| Compound | Space group | measured | Functional | Result |
|---|---|---|---|---|
| VNiSi | Pnma, orthorhombic | - | SOGGA | atomic volume 12 Å3/atom |
| rhombohedral silver bismuth diselenide | - | volume = 24.77 Å³/atom (diffraction) | PBEsol | atomic volume 24 Å3/atom |
| SrAg2Hg6 | Immm, orthorhombic | - | HSE06 | DOS near E_F (about ±0.2 eV) 0.326 states/eV per atom |
| MgHgSn2P4 | I-4 | - | HSE06 | calculated direct band gap 1.365 eV; orientationally averaged effective hole mass (harmonic average) 0.287 m_e |